DFT results

Ru2ZrN [Cmmm, No. 65] by r²SCAN (remark: without LO-TO splitting) -> maximum zone-center phonon frequency (no LO-TO splitting) 502 cm^-1
Sr2ZnHg3Al4 [Amm2] by SCAN (remark: doubtful: it includes the strain energy of another functional's geometry) -> SrZn2Al2–SrHg2Al2 mixing energy (I4/mmm endmembers as reference) -8.762 meV/atom
CoNi3 [I4/mmm, No. 139] by GGA-PBEsol -> E_f 0.0 eV/atom
Ag2Te2Se [C2/m, No. 12], +3.6% shear strain between [100] and [010] by HSE -> calculated band gap Eg 0.0 eV
CaAg2InS4 [I-42m] by vdW-DF-cx (remark: without LO-TO splitting) -> maximum zone-center phonon frequency (no LO-TO splitting) 318 cm^-1
WTiO4 [Imm2, No. 44] by SCAN+rVV10 (remark: doubtful: it includes the strain energy of another functional's geometry) -> E_f -2.5 eV/atom
NiCo2Al3 [P4/mmm] by HSE -> calculated band gap Eg 0.0 eV
CaMg5Se6 [C2/m, No. 12], at 2 GPa by GGA-PBEsol -> mean atomic volume 20 A^3/atom
LaCuO2 [P63/mmc, No. 194], +1% biaxial strain in the (0001) plane, other dimensions held by r²SCAN -> ΔE vs. the undeformed cell 2.268 meV/atom, avg. in-plane stress (+ = tension) 2.239 GPa
In4PBiSb2 [R3m, No. 160] by PET-MAD-S 1.6 (machine-learned potential) -> E_f -0.2 eV/atom
Ca2VO3 [Immm, No. 71], +1.6% uniaxial strain along [010], other dimensions held by HSE -> net spin moment 0.0 Bohr magnetons per atom
MgHgS2 [R3m, No. 160] by PET-OMAD-S (machine-learned potential) -> E_f -0.8 eV/atom
Bi2CrInO6 [R3, No. 146] by r2SCAN+rVV10 -> electron effective mass m* 0.60 m₀
L12 ZrRh3 [Pm-3m], +3.6% biaxial strain in the (111) plane, other dimensions held by r²SCAN -> average DOS within approximately ±0.2 eV of the Fermi level 0.904 states/eV per atom, mean carrier speed at the Fermi energy 4.288 10⁵ m/s, ΔE vs. the undeformed cell 61.08 meV/atom, avg. in-plane stress (+ = tension) 16.17 GPa
W3Si4 [I4/mmm, No. 139] by GGA-PBEsol -> average DOS within approximately ±0.2 eV of the Fermi level 0.166 states/eV per atom
TaMoW8 [P-1, No. 2] by rev-vdW-DF2 (remark: doubtful: it includes the strain energy of another functional's geometry) -> E_f 0.0 eV/atom
LaYP2 [P4/mmm, No. 123] by GGA-PBEsol (remark: without LO-TO splitting) -> maximum zone-center phonon frequency (no LO-TO splitting) 278 cm^-1
Ti2Mg [Cmcm, No. 63] by HISS+SOC -> calculated band gap Eg 0.0 eV
orthorhombic InVO4 by r²SCAN -> direction-averaged lattice contribution to the thermal conductivity at 300 K 11.92 W/m-K, average lattice thermal conductivity of the isotopically pure crystal at 300 K 11.94 W/m-K
BaMgSe2 [P4/mmm, No. 123] by GGA-PBEsol -> calculated band gap Eg 0.4 eV
Cs2Ba2AsSb [P4mm, No. 99] by GGA-PBEsol -> mean atomic volume 47 A^3/atom
ZrSnO4 [Cmmm, No. 65] by optB88-vdW -> minimum optical phonon frequency ω_min at the Γ point (imaginary modes negative) 115.4 cm^-1
Cd3HgTl4Cl4 [I-42m, No. 121], +1.2% biaxial strain in the (001) plane by PET-OMat-S (machine-learned potential) -> ΔE vs. the undeformed cell 0.773 meV/atom, avg. in-plane stress (+ = tension) 0.317 GPa
CuInSn [P4/nmm, No. 129] by GGA-PBEsol -> mean atomic volume 21 A^3/atom
AlBAs2 [R3m, No. 160], at 15 GPa by PBE0 -> calculated Eg (direct) 2.389 eV
Cu2AuBiSe4 [I-42m, No. 121] by optB88-vdW -> average DOS within approximately ±0.4 eV of the Fermi level 0.608 states/eV per atom
ScInW2O8 [P-3m1, No. 164] by DD-r2SCANH (remark: doubtful: the result may owe much to the strain of another method's geometry) -> calculated Eg (direct) 6.076 eV
TaAgPtZn [I-4m2, No. 119] by optB86b-vdW -> average DOS within approximately ±0.2 eV of the Fermi level 0.319 states/eV per atom, mean carrier speed at the Fermi energy 2.867 10⁵ m/s
Hf2CN4 [P-3m1, No. 164] by PET-OMAD-S (machine-learned potential) -> mean atomic volume 12 A^3/atom
Cs2AsF5 [I4mm, No. 107] by SCAN+rVV10 -> mean atomic volume 22 A^3/atom
Au2SnIn [Fm-3m, No. 225] by PET-OMat-S (machine-learned potential) -> mean atomic volume 22 A^3/atom
Sr2LaFe3O9 [P-3m1] by SOGGA -> average DOS within approximately ±0.4 eV of the Fermi level 0.321 states/eV per atom, spin polarisation of the electronic states near the Fermi level -50.33 %, largest on-site spin moment 2.687 μB; vs measured: Sr2LaFe3O9 (P-3c1): ordered moment 3.28 μB (for Fe, 5 K, neutron powder diffraction)